First-principles data

Compound & Symmetry & System & Method & Remark & E_vac − EF [eV] & experimental value \\
\hline
Cu2Al3 & - & (010) film, about 9 Å thick ({331} on the underlying cubic axes), with Sn for the outermost Al & optB88-vdW & - & 4.2 & - \\
Hf1 S6 Ta1 Zr1 & Cm & free-standing 2D crystal, 1-layer slab & PBEsol & - & 5.3 & - \\
Mn1 S1(110) surface & Fm-3m & t_film = 10.1 Å & LDA & - & 4.6 & - \\
Ba2N & R-3m & (11-20) surface, 7.9 Å film & r2SCAN & - & 1.9 & - \\
tetragonal WSi2(110) surface & I4/mmm & t_film = 11.3 Å & PBE & - & 4.3 & WSi2 (I4/mmm): work function = 4.7 eV (300 K) \\
Ge1 Ti1 Y1(100) surface & P4/nmm & t_film = 10.0 Å & PBEsol & - & 3.6 & - \\
Cd3 Pd1 & - & thin film exposing the (111) face, ca. 7 Å thick, outermost cadmium exchanged for aluminum & PBEsol & - & 4.6 & - \\
Y2Sc2Si3 & P-6m2 & (11-20) surface, 9.4 Å film & r2SCAN & - & 3.7 & - \\
MnP-type IrSi(100) surface & - & t_film = 11.1 Å & r2SCAN & - & 5.0 & IrSi (Pnma): work function = 5.08 eV (photoemission in UHV) \\
N2 Ta1 V1(100) surface & Imm2 & t_film = 7.1 Å & PBE & - & 3.9 & - \\
Ge1 Hf1 Ni1 Si1(010) surface & P21/m & t_film = 3.7 Å & LDA & - & 4.5 & - \\
Au4 Cr1(110) surface & I4/m & t_film = 9.2 Å & PBE & - & 5.0 & - \\
Cu & - & (110) film, about 10 Å thick, with Rh for the outermost Cu & PBE & - & 4.8 & - \\
Mo1 Si6 W2(001) surface & C222 & t_film = 6.6 Å & PBEsol & - & 4.4 & - \\
Ag3 In1 & - & thin film exposing the (10-10) face, roughly 8 angstroms thick & PBEsol & - & 4.3 & - \\
ordered NiGe0.5Si0.5 & - & thin film exposing the (100) face, ca. 9 Å thick, outermost germanium exchanged for platinum & PBEsol & - & 5.2 & - \\
Ni1 Pd1 Si2(010) surface & Pmn21 & t_film = 5.4 Å & PBEsol & - & 5.0 & - \\
ordered CdS0.5Se0.5(100) surface & P4/nmm & t_film = 6.0 Å & PBEsol & - & 4.9 & - \\
In1 Ni2 Sb1(100) surface & Pmn21 & t_film = 7.6 Å & AM05 & - & 4.3 & - \\
ordered W0.5Mo0.5N(11-20) surface & P63/mmc & t_film = 7.2 Å & PW91 & - & 4.2 & - \\
Mo1 Re1 Se4 & Cm & free-standing 2D crystal, 2 monolayers & PBE+D3(BJ) & - & 4.2 & - \\
Ag5 Li2(100) surface & C2/m & t_film = 9.7 Å & PBE & - & 3.9 & - \\
Se2 Ti1 & - & free-standing 2D crystal & RPBE+SOC & - & 5.2 & - \\
Co1 Ni1 Si4(101) surface & P4/mmm & t_film = 6.2 Å & PBE & - & 5.0 & - \\
Mg2Bi & Amm2 & (010) surface, 5.3 Å film & r2SCAN & - & 3.2 & - \\
ordered W0.6Mo0.4(010) surface & Fmmm & t_film = 4.4 Å & PBEsol & - & 4.6 & - \\
Zr2Fe & I4/mcm & (101) surface, 10.4 Å film & LDA & - & 4.0 & - \\
Ga3 Sn1 & - & thin film exposing the (010) face, thickness: approx. 8 Å, indexing: ordered cell & PBEsol & - & 4.3 & - \\
hexagonal close-packed Sr(10-10) surface & - & t_film = 14.5 Å & PBEsol & - & 2.6 & Sr (Fm-3m): work function = 2.74 eV (approximate, photoelectric threshold) \\
Al2 Ir1 Pt1(110) surface & P4/mmm & t_film = 8.2 Å & LDA & - & 5.3 & - \\
Mo1 S1 Te1 & R3m & free-standing 2D crystal, 2 monolayers & r2SCAN+rVV10 & doubtful & 6.0 & - \\
Ge1 Si1 W1(110) surface & I4mm & t_film = 9.2 Å & PBE & - & 4.3 & - \\